| formula | symmetry | case | functional | remark | result | measured |
|---|---|---|---|---|---|---|
| Co3Ni2 | C2/m | (001) surface, 3.9 Å film | PBEsol | - | electron work function 4.51 eV | - |
| Sb$_2$Te$_3$ | #166 | neutral V$_{Sb}$ center, 35 atoms per supercell | r2SCAN+rVV10 | - | calculated largest gap near E$_F$ 0.266 eV; calculated energy separation between the highest filled and lowest empty states 0.000 eV | undoped Sb2Te3 (R-3m): band gap 0.28 eV |
| ordered W$_{0.25}$Mo$_{0.75}$S$_2$ | #44 | neutral V$_{Mo}$ center (site 2 of 2), 24-atom supercell, referenced to the pure elements | PBE | doubtful: it includes the strain energy of another functional's geometry | formation energy E$_f$ 6.50 eV | - |
| ordered Sn$_{0.5}$Ge$_{0.5}$S$_{0.5}$Te$_{0.5}$ | #160 | - | PBEsol | - | V/N 25.0 Å³ per atom | - |